| formula | symmetry | method | volume [Å^3/atom] | experiment |
|---|---|---|---|---|
| BiSbSe2Te | R3m | PBE+D3(BJ) | 28.8 | - |
| silver aluminum ditelluride | I-42d | MACE-MPA-0 (machine-learned potential) | 31.7 | volume 29.31 Å³/atom (diffraction) |
| rock-salt lithium iodide | - | PET-OMAD-S (machine-learned potential) | 25.7 | volume 27.00 Å³/atom (diffraction) |
| ordered Si0.5Ge0.5 | Pmma | DFT-PBE | 22.0 | - |
| ordered Sn0.25Ge0.75 | P3m1 | GFN1-xTB (tight binding) | 26.1 | - |
| cubic caesium lead chloride | Pm-3m | DFT (r2SCAN) | 36.4 | volume 35.22 Å³/atom (diffraction) |
| thorium monoantimonide | Fm-3m | MACE-MPA-0 (machine-learned potential) | 32.4 | volume 31.52 Å³/atom (diffraction) |
| ordered Ge0.5Si0.5O2 | P21 | PET-MAD-S 1.6 (machine-learned potential) | 14.5 | - |
| Sr3CaAl6O13 | R3m | rigid-ion Morse (force field) | 15.7 | - |
| metallic silver | R-3m | rev-vdW-DF2 | 17.7 | Ag (Fm-3m): volume 17.05 Å³/atom (293 K, diffraction) |
| α-silver gallate | - | WC | 12.1 | AgGaO2 (Pna21): volume 13.59 Å³/atom (293 K, diffraction) |
| Hf2TiCN2 | Imm2 | DFT-PBE | 11.4 | - |